Calculated properties

compound	space group	case	functional	remark	result	expt.
NaLa2TaO6	R3	-	HSE06	-	computed widest gap near the Fermi level 5.905 eV; computed gap between filled and empty levels 5.905 eV	-
tetragonal AlBeGaTe$_{4}$	I-4	neutral aluminum antisite on the gallium site, 35-site supercell	HSE06	-	computed widest gap near the Fermi level 1.860 eV; computed gap between filled and empty levels 1.860 eV	-
Cd4Se3Te	Pm	Cl substituting for Se (site 3 of 3), 1 in 12	r²SCAN	-	computed widest gap near the Fermi level 0.802 eV; computed gap between filled and empty levels 0.000 eV	-
rhombohedral double perovskite Ba$_{2}$BiO$_{6}$Ta	-	neutral tantalum antisite on the bismuth site, 40-site supercell	HSE06	-	computed widest gap near the Fermi level 2.314 eV; computed gap between filled and empty levels 0.394 eV; net spin moment of the cell 2 μB; largest spin moment on one atom 1.199 μB	Ba2BiO6Ta (R-3): band gap = 3.2 eV (film, 40 nm, optical absorption)
monoclinic Cl$_{2}$CoF$_{2}$Na$_{2}$	C2/m	-	sX-LDA	doubtful	computed widest gap near the Fermi level 5.717 eV	-
NaMoTl2F6	Fm-3m	Pb substituting for Tl, 1 in 6	HSE06	doubtful: the moment doesn't fit the electron count, so bands are partly filled on this k-mesh	computed widest gap near the Fermi level 1.861 eV; computed gap between filled and empty levels 0.000 eV; net spin moment of the cell 9 μB; largest spin moment on one atom 2.601 μB	-
ordered WSe$_{0.5}$Te$_{1.5}$	-	antimony replacing tellurium (site 1 of 3) in a sheet, 1 out of 18	GGA-PBEsol	-	computed widest gap near the Fermi level 1.122 eV; computed gap between filled and empty levels 0.000 eV	-
trigonal AsCa$_{2}$I	P3m1	tin replacing arsenic, x_Sn = 25%	mBJ	-	computed widest gap near the Fermi level 1.090 eV; computed gap between filled and empty levels 0.000 eV	-
orthorhombic ordered Sn$_{0.75}$Ge$_{0.25}$O$_{2}$	Immm	neutral germanium antisite on the tin site (site 1 of 2), 24-site supercell	SCAN	-	computed widest gap near the Fermi level 1.117 eV; computed gap between filled and empty levels 1.117 eV	-
rhombohedral AsOYZn	R-3m	-	DD-RSH-CAM	-	computed widest gap near the Fermi level 1.675 eV; computed gap between filled and empty levels 1.675 eV	AsOYZn (P4/nmm): band gap = 1.9 eV (optical)
monoclinic MgSSe$_{3}$Zn$_{3}$	Cm	neutral magnesium antisite on the zinc site (site 1 of 3), 32-site supercell	DSH	-	computed widest gap near the Fermi level 3.554 eV; computed gap between filled and empty levels 3.554 eV	-
Ag2CdSnSe4	I-42m	Te substituting for Se, 1 in 20	HSE06	-	computed widest gap near the Fermi level 0.703 eV; computed gap between filled and empty levels 0.703 eV	-
rhombohedral Cd$_{6}$S$_{4}$SeTe	R3	aluminum replacing cadmium (next to 3 S and 1 Se), 1 out of 12	GGA-PBEsol	-	computed widest gap near the Fermi level 0.541 eV; computed gap between filled and empty levels 0.000 eV	-
monoclinic CdCsInP$_{2}$	C2/m	sulfur replacing phosphorus (3-fold site), 1 out of 12	HSE06	-	computed widest gap near the Fermi level 1.003 eV; computed gap between filled and empty levels 0.000 eV	-
monoclinic Cd$_{4}$Hg$_{3}$Te$_{7}$	Cm	-	r²SCAN	-	computed widest gap near the Fermi level 0.218 eV; computed gap between filled and empty levels 0.218 eV	-
trigonal Pt$_{3}$S$_{4}$Se$_{4}$Sn	P-3m1	chlorine replacing selenium (next to 3 Pt), x_Cl = 6.25%	HSE06+D3(BJ)	-	computed widest gap near the Fermi level 0.705 eV; computed gap between filled and empty levels 0.000 eV	-